DFT results

According to PET-OMat-S (machine-learned potential), a neutral C interstitial in fluorite-type LuH2 [Fm-3m] (24-atom cell, Lu-rich) has an E_f of 1.47 eV.
According to GGA-PBE, a 2D form of ordered InTe0.5S0.5 (remark: doubtful) has a CBM depth below vacuum of 4.18 eV.
At the revPBE level, the (11-20) surface of GaAlPSb [P3m1] (8.3 Å film) shows a CBM depth below vacuum of 3.75 eV.
At the GGA-PBEsol level, MoTiN2 [P-3m1] shows an a-axis lattice constant of 2.832 Å, a c of 5.528 Å, a mass density of 7.434 g cm⁻³, a mean NN distance of 2.127 Å and a minimum interatomic distance of 2.113 Å.
At the GGA-PBE level, MoW2Ge2Si4 [Imm2] shows an electronic DOS in a window of about ±0.4 eV centered on the Fermi energy of 0.181 states/eV per atom.
According to HSE06@PBE, the (010) surface of SiO2 [Pna21] (7.1 Å film) has a computed E_g^dir of 5.480 eV. In the lab, bulk SiO2 (P42/mnm) shows an optical gap of 8.75 eV (single crystal, 290 K, optical absorption threshold).
At the PBE+D3(BJ) level, the (010) surface of Mg2ZnO3 [C2/m] (9.1 Å film) (remark: doubtful: it includes the strain energy of another functional's geometry) shows a surface energy γ of 2.30 J/m^2.
According to GGA-PBE, Mo [Im-3m] has an electronic DOS in a window of about ±0.2 eV centered on the Fermi energy of 0.627 states/eV per atom and an average electron speed at the Fermi level of 7.837 10⁵ m/s.
According to r²SCAN, Pd on the Pt site (PdPt) in Al2NiPt [I4/mmm] (substituted fraction x = 1/8) has a substitution energy of 0.45 eV.
According to optB88-vdW, the (110) surface of IrCoCdSi [P4mm] (6.0 Å film) has a net magnetization of 0.14 Bohr magnetons per atom.
At the GGA-PBEsol level, a GaAlO3(11-20) slab [R3c] (t_film = 4.9 Å) shows an ionization potential of 6.85 eV.
According to r²SCAN, the (11-20) surface of InGaN2 [R-3m] (7.8 Å film) has a workfunction of 4.57 eV.